| compound | symmetry | system | theory | remark | result | measured |
|---|---|---|---|---|---|---|
| Mg2Fe2OF6 | Fd-3m | - | PBE+U | - | formation energy -2.83 eV per atom | - |
| Ca2TiVO6 | P4/mmm, no. 123 | 6 GPa | r²SCAN | doubtful | net magnetic moment 0.10 μB per atom | - |
| cuprite cuprous oxide | - | ε_biax = +2.4% in the (001) plane | r²SCAN | - | calculated smallest direct gap 0.652 eV | unstrained Cu2O (Pn-3m): band gap 2.2 eV (direct) |
| Sn4CuAu3 | P-3m1, no. 164 | ε_biax = +1% in the (0001) plane | PET-OMat-S (machine-learned potential) | - | energy relative to the unstrained cell 1.652 meV/atom; mean in-plane stress, positive in tension 1.126 GPa | - |
| zirconium dihydride | Fm-3m, no. 225 | fixed TiH2 cell | GGA-PBEsol | - | calculated band gap 0.00 eV | - |
| LaPbAlTiO6 | F-43m | +3% uniaxial strain along [001] | GGA-PBEsol | - | energy relative to the unstrained cell 6.726 meV/atom; uniaxial stress, positive in tension 6.273 GPa | - |
| SrCaMn2O5 | Pmmm | - | GGA-PBEsol | - | density 4.976 g/cm³; mean distance to the nearest neighbour 2.031 Å; lattice constant a 3.652 Å; lattice constant b 5.381 Å; lattice constant c 5.392 Å; mean distance from the Mn site to its first shell of neighbours 1.889 Å | - |
| Cd3Hg3Be5ZnS12 | P31m | -3% biaxial strain in the (0001) plane | GGA-PBE | - | calculated smallest direct gap 0.569 eV | - |
| NaAlSi | P4/nmm | - | LDA | - | volume 19.9 Å³ per atom | volume 21.03 Å³/atom (diffraction) |
| NiPtAu2 | P-6m2, no. 187 | - | MACE-MPA-0 (machine-learned potential) | without LO-TO splitting | highest zone-center phonon frequency 194 cm⁻¹ | - |
| RhCo | P3m1, no. 156 | 38% unlike-species pairs, P3m1 ordering | MACE-MPA-0 (machine-learned potential) | - | volume 12.9 Å³ per atom | - |
| NaCu7O4 | C2/m, no. 12 | - | r²SCAN | - | formation energy -0.61 eV per atom | - |